DFT results

Cd2EuP2 [P-3m1, No. 164] was studied in r2SCAN+D4, where its formation energy equals -0.8 eV per atom. ZrGeO4 [I41/a, No. 88] was studied in optB88-vdW, where its compression modulus equals 212 GPa. As measured, ZrGeO4 (I41/a) has a bulk modulus of 238 GPa (high-pressure angle-dispersive powder X-ray diffraction). Within vdW-DF-cx, monoclinic Bi2O3 is found to have a formation energy of -1.3 eV per atom. In the lab, it shows a formation enthalpy of -574 kJ/mol (monoclinic, 298 K). Within revTPSS, FeSi-type AlPt is found to have a mean atomic volume of 14 Å^3/atom.